Computed values

When ordered BaZr0.5Ti0.5O3 (Fm-3m) is calculated with DFT (LDA), the volume is 13.2 Å³ per atom.

When As2 Ga5 N2 Sb1 (P1) is calculated with MACE-MPA-0 (machine-learned potential), the volume is 19.1 Å³ per atom.

We ran DFT-PBEsol on As1 Ga1 and found that its volume is 22.7 Å³ per atom. Measurements on As1 Ga1 (F-43m) find a volume of 22.59 Å³/atom (diffraction).

When Co3 Ni2 Si10 (Immm) is calculated with DFT-PBE, the volume is 12.9 Å³ per atom.

When As3 Ga2 In1 (Imm2) is calculated with SevenNet-0 (machine-learned potential), the volume is 25.6 Å³ per atom.

We ran DFT-PBEsol on Ni1 Si2 Ti1 (Pmn2_1) and found that its volume is 12.7 Å³ per atom.

We ran DFT (LDA) on Sn3Si3N8 (Pm) and found that its volume is 13.0 Å³ per atom.

When Al2 As1 B2 N2 Sb1 (Pmm2) is calculated with PET-MAD-S 1.6+D3(BJ) (machine-learned potential), the volume is 17.1 Å³ per atom.

When cubic SrTiO3 is calculated with CHGNet 0.3.0 (machine-learned potential), the volume is 12.3 Å³ per atom. In the lab, it shows a volume of 11.91 Å³/atom (diffraction).

We ran PET-OMat-S (machine-learned potential) on ordered Sb2Se0.5Te2.5 (Cm) and found that its volume is 34.5 Å³ per atom.

When O4 Ta1 Y1 (P2_1) is calculated with DFT-PBE, the volume is 12.1 Å³ per atom. Experiment gives O4 Ta1 Y1 (P2/c) a volume of 12.21 Å³/atom (diffraction).

We ran DFT-PBE on Hg1 O6 Sb2 (P-31m) and found that its volume is 13.9 Å³ per atom.

We ran SevenNet-0 (machine-learned potential) on Bi2 O2 S1 (I4/mmm) and found that its volume is 18.1 Å³ per atom.

When K2 Te2 Zn1 (Ibam) is calculated with DFT-PBE, the volume is 36.8 Å³ per atom.

We ran DFT-PBE on β-Sn3N4 (P6_3/m) and found that its volume is 17.2 Å³ per atom.

We ran DFT-PBEsol on rock salt ZnO (Fm-3m) and found that its volume is 9.7 Å³ per atom. Measurements on ZnO (P63mc) find a volume of 11.80 Å³/atom (diffraction).

We ran MACE-MPA-0 (machine-learned potential) on La2MnFeSn2 (P-4m2) and found that its volume is 25.7 Å³ per atom.

When Li8 O1 S3 (Pm-3m) is calculated with DFT-PBE, the volume is 13.5 Å³ per atom.

When LaLu5Sc2O12 (Cm) is calculated with DFT (r2SCAN), the volume is 13.4 Å³ per atom.

We ran DFT-PBE on Al3 Ni1 (R-3m) and found that its volume is 14.6 Å³ per atom.

When ordered Sn0.375Si0.125Ge0.5 (P-43m) is calculated with DFT (r2SCAN), the volume is 26.7 Å³ per atom.

When Cl1 N1 Zn2 (Pna2_1) is calculated with DFT-PBEsol, the volume is 16.3 Å³ per atom.

We ran PBE+D3(BJ) on WMo3Se3S3Te2 (Pm) and found that its volume is 20.0 Å³ per atom.

We ran DFT-PBE on LaY3Se4 (Pm-3m) and found that its volume is 25.2 Å³ per atom.